First-principles data

| Crystal | Symmetry | Case | Method | Remark | Result | experiment |
|---|---|---|---|---|---|---|
| GeO | P4/nmm | at 0.5 GPa | LDA | without LO-TO splitting | top zone-centre optical mode 522 cm^-1 | - |
| ZrGeO4 | Pmc21, No. 26 | - | MACE-MPA-0 (machine-learned potential) | - | bulk modulus B_0 112 GPa | ZrGeO4 (I41/a): bulk modulus 238 GPa (high-pressure angle-dispersive powder X-ray diffraction) |